Simulation summary

tetragonal SnPBr (No. 76) / r²SCAN+rVV10 / volume: 30 Å³/atom
monoclinic TlBi4In6AlS18 (No. 6) / HSE06+D3 / calculated least direct gap: 2.29 eV / density: 5.85 g/cm³ / energy above competing phases: 27 meV/atom
cubic RbAu (No. 216) / G₀W₀@r²SCAN / calculated band gap by G0W0: 5.23 eV
cubic Pt7Zn (No. 225) / the RPA on formation and cohesion (on r²SCAN's orbitals) / formation energy by the RPA: -0.21 eV per atom / cohesive energy by the RPA: 5.23 eV per atom
LuIr2B2 (I4/mmm) / GGA-PBEsol / calculated band gap: 0.0 eV
A15 W, spin-unpolarized / r²SCAN / volume: 16 Å³/atom; vs measured: W (Pm-3n): volume 16.42 Å³/atom (diffraction)
orthorhombic Al5As3SeS2 (No. 26) / HSE / calculated least direct gap: 3.36 eV
tetragonal ordered BeSn0.5Si0.5As2 (No. 82) / r²SCAN+rVV10 / volume: 20 Å³/atom
Ba2SrMgTa2O9 (P-3m1), (11-20) surface / r²SCAN / surface energy: 1.2 J/m2
BeZn2P6 (Pna21), (100) surface / the study of adsorption in HSE06+D4 (starting from r²SCAN's structures) / adsorption energy of CO by HSE06+D4: -1.00 eV
GeMo2O6 (P42/mnm) / r²SCAN / bulk modulus: 261 GPa
rhombohedral SrMgS2 (No. 166) / HSE / calculated least direct gap: 4.19 eV / calculated band gap with spin-orbit coupling: 3.56 eV